{"formula": "Mn1 P4", "sg": "I4/mmm, no. 139", "case": "initialized in the I4/mmm phase", "xc": "PBE", "remark": "not the ground state", "magnetic moment [μB per atom]": 0.31}
{"formula": "Y2Ru2O7", "sg": "Fd-3m", "xc": "revPBE", "magnetic moment [μB per atom]": 0.07}
{"formula": "Ag1 Co1 Fe1 Pb1", "sg": "F-43m, no. 216", "case": "at 12 GPa", "xc": "PBE", "magnetic moment [μB per atom]": 1.00}
{"formula": "WVS3Te", "sg": "P3m1", "xc": "PBE+D3(BJ)", "magnetic moment [μB per atom]": 0.11}
{"formula": "Cr1 Na1 Se2", "sg": "R-3m, no. 166", "case": "biaxially strained by +2% in the (0001) plane", "expt.": "unstrained Cr1 Na1 Se2 (R-3m): saturation moment per atom = 0.75 μB (single crystal, in a saturating field, 2 K, SQUID magnetometry)", "xc": "r2SCAN", "magnetic moment [μB per atom]": 0.75}
{"formula": "rock-salt CrN", "sg": "Fm-3m, no. 225", "xc": "LDA", "remark": "not the ground state", "magnetic moment [μB per atom]": 0.76}
{"formula": "AlRhCo2", "sg": "R-3m", "xc": "PBE", "magnetic moment [μB per atom]": 0.57}
{"formula": "Fe2RhPd3Ni2", "sg": "Pmmm", "xc": "LDA", "magnetic moment [μB per atom]": 1.11}